{"compound": "CoPtCu", "space_group": "P3m1, no. 156", "system": "Ru at the Co position (Ru_Co), 25% Ru doping", "method": "AM05", "D(E) averaged from about 0.4 eV below to about 0.4 eV above EF [states/eV per atom]": 1.001, "spin polarization around the Fermi energy [%]": -38.14, "cell spin magnetic moment [μ_B]": 7.231, "largest atomic spin magnetic moment [μ_B]": 1.864}
{"compound": "NbMo", "space_group": "Cmmm, no. 65", "system": "neutral missing Nb atom (V_Nb), 32-atom host supercell", "method": "DFT (PBE)", "average outward breathing displacement of the defect's nearest neighbours [Å]": -0.062, "largest host-atom relaxation distance [Å]": 0.096}
{"compound": "TaReSi4", "space_group": "C2/m", "method": "DFT (PBE)", "lattice constant a [Å]": 8.570, "b-axis lattice constant [Å]": 3.230, "c [Å]": 6.522, "calculated density [g/cm3]": 9.534, "average nearest-neighbour interatomic distance [Å]": 2.637, "β angle of the conventional unit cell [°]": 112.3}
{"compound": "delta′-NbN", "space_group": "P63/mmc, no. 194", "method": "r2SCAN meta-GGA", "D(E) averaged from about 0.4 eV below to about 0.4 eV above EF [states/eV per atom]": 0.182}
{"compound": "Ti3VSi4", "space_group": "Pmmm, no. 47", "system": "Mn at the Ti position (Mn_Ti) (site 2 of 3), 16.7% Mn doping", "method": "DFT-LDA", "remark": "doubtful", "cell spin magnetic moment [μ_B]": 0.986}
{"compound": "GeSb2Te4", "space_group": "R3m, no. 160", "system": "2D sheet, 1 layer thick", "method": "rev-vdW-DF2", "remark": "doubtful", "CBM depth below vacuum [eV]": 4.37}
{"compound": "WMo2Si6", "space_group": "C222, no. 21", "system": "(0 0 1)-oriented surface, d_slab = 6.6 Å", "method": "PW91", "work function [eV]": 4.26}
{"compound": "ordered Ba1.25Sr0.75ZnS3", "space_group": "Pm, no. 6", "method": "DFT (PBE)", "mean Sr–neighbor distance (7 nearest neighbors) [Å]": 3.122, "mean Ba–neighbor distance (7 nearest neighbors) [Å]": 3.223}
{"compound": "HT-clinoenstatite MgSiO3", "method": "DFT (PBEsol)", "lattice constant a [Å]": 10.09, "b-axis lattice constant [Å]": 8.729, "c [Å]": 5.321, "calculated density [g/cm3]": 3.080, "average nearest-neighbour interatomic distance [Å]": 1.703, "β angle of the conventional unit cell [°]": 112.5, "expt.": "MgSiO3 (enstatite, Pbca): density 3.194 g/cm³ (X-ray density)"}
{"compound": "rocksalt ZrN", "space_group": "Fm-3m, no. 225", "system": "S at the N position (S_N), 1 out of 16", "method": "AM05", "D(E) averaged from about 0.4 eV below to about 0.4 eV above EF [states/eV per atom]": 0.330}
{"compound": "Cs2ZrBr3I3", "space_group": "R3m, no. 160", "method": "DFT-LDA", "theoretical maximum bandgap in the neighbourhood of the Fermi energy [eV]": 1.879, "theoretical HOMO-LUMO gap [eV]": 1.879}
{"compound": "t-ZrO2", "system": "Nb at the Zr position (Nb_Zr), 1 out of 8", "method": "PET-OMat-S (machine-learned potential)", "ΔE_sub [eV]": 3.39}
{"compound": "GeSb2Se2Te2", "space_group": "R3m, no. 160", "system": "neutral missing Te atom (V_Te) (3-fold site), 28-atom host supercell", "method": "rVV10", "theoretical maximum bandgap in the neighbourhood of the Fermi energy [eV]": 0.205, "theoretical HOMO-LUMO gap [eV]": 0.205}
{"compound": "ordered AlAs0.5Sb0.5", "space_group": "P3m1, no. 156", "system": "(11-20)-oriented surface, d_slab = 12.5 Å", "method": "DFT (PBEsol)", "CBM depth below vacuum [eV]": 4.01}
{"compound": "ordered Ga0.5Al0.5N", "space_group": "Pmn21, no. 31", "system": "(1 0 0)-oriented surface, d_slab = 9.5 Å", "method": "GLLB-SC", "theoretical smallest direct gap [eV]": 4.381}
{"compound": "MnFe2Co", "space_group": "P3m1, no. 156", "system": "(11-20)-oriented surface, d_slab = 3.7 Å", "method": "DFT (PBEsol)", "remark": "doubtful", "average nearest-neighbour interatomic distance [Å]": 2.245, "vertical distance between the film's topmost and bottommost nuclei [Å]": 2.288, "shortest interatomic distance [Å]": 2.112}
{"compound": "ordered Hf0.75Ti0.25S2", "space_group": "P2/m, no. 10", "method": "r²SCAN+D3(BJ)", "volume per atom [Å3/atom]": 21.4}
{"compound": "SnSSe", "space_group": "Cm, no. 8", "system": "2D sheet, 1 layer thick", "method": "HSE06@PBE", "theoretical Eg [eV]": 1.61, "expt.": "SnSSe (alloy, P-3m1): band gap 1.59 eV (nanostructure, diffuse reflectance)"}
{"compound": "NbWAlC", "space_group": "P63mc, no. 186", "method": "r2SCAN meta-GGA", "D(E) averaged from about 0.4 eV below to about 0.4 eV above EF [states/eV per atom]": 0.417}
{"compound": "Se", "space_group": "P3121, no. 152", "system": "neutral Se vacancy (V_Se), supercell size: 27 atoms, reference: pure elements", "method": "PBE+D3", "remark": "doubtful: it includes the strain energy of another functional's geometry", "defect formation enthalpy ΔHf [eV]": 1.19}
{"compound": "HfRuB", "space_group": "P-62m", "method": "r2SCAN meta-GGA", "remark": "doubtful: it includes the strain energy of another functional's geometry", "ΔHf [eV per atom]": -0.83}
{"compound": "ScCd3", "space_group": "P63/mmc, no. 194", "system": "Lu at the Sc position (Lu_Sc), 1 out of 6", "method": "DFT (PBEsol)", "D(E) averaged from about 0.4 eV below to about 0.4 eV above EF [states/eV per atom]": 0.558}
{"compound": "SnGe6Si", "space_group": "P3m1", "system": "Ga substituting for Si, 1 in 4", "method": "DFT (PBEsol)", "remark": "doubtful", "D(E) averaged from about 0.4 eV below to about 0.4 eV above EF [states/eV per atom]": 0.105}
{"compound": "ordered In0.75Ga0.25As", "space_group": "P1, no. 1", "system": "neutral missing In atom (V_In) (site 3 of 3), supercell size: 32 atoms, reference: pure elements", "method": "DFT (PBE)", "remark": "doubtful: it includes the strain energy of another functional's geometry", "defect formation enthalpy ΔHf [eV]": 2.48}
{"compound": "Li2AgAlN2", "space_group": "Pmn21", "system": "(100) surface, 6.4 Å film", "method": "DFT-LDA", "remark": "doubtful: it includes the strain energy of another functional's geometry", "surface energy γ [J m⁻²]": 1.06}
{"compound": "NbMoReS6", "system": "neutral S vacancy (next to 2 Nb and 1 Re) in a sheet, 27-atom cell", "method": "DFT (PBE)", "valence band maximum below the vacuum level [eV]": 5.61}
{"compound": "K4ZnP2", "space_group": "R-3m, no. 166", "system": "(11-20)-oriented surface, d_slab = 8.4 Å", "method": "HSE06@PBE", "theoretical Eg [eV]": 0.93}
{"compound": "In2AlAs2Sb", "space_group": "P3m1, no. 156", "system": "Si at the Al position (Si_Al), 1 out of 4", "method": "SevenNet-0 (machine-learned potential)", "ΔE_sub [eV]": 1.14}
{"compound": "Si4C3Ge", "space_group": "Amm2, no. 38", "system": "Sn at the Ge position (Sn_Ge), 1 out of 4", "method": "r2SCAN meta-GGA", "D(E) averaged from about 0.4 eV below to about 0.4 eV above EF [states/eV per atom]": 0.101}
{"compound": "AlCu", "space_group": "P-6m2, no. 187", "system": "Co at the Cu position (Co_Cu), 1 out of 18", "method": "optB88-vdW", "D(E) averaged from about 0.4 eV below to about 0.4 eV above EF [states/eV per atom]": 0.217}
{"compound": "paratellurite (TeO2)", "system": "(0 0 1)-oriented surface, d_slab = 9.3 Å", "method": "PBE+D3(BJ)", "valence band maximum below the vacuum level [eV]": 5.47}
{"compound": "monoclinic In2Ge2O7", "system": "(1 1 0)-oriented surface, d_slab = 10.5 Å", "method": "DFT (PBEsol)", "valence band maximum below the vacuum level [eV]": 7.43}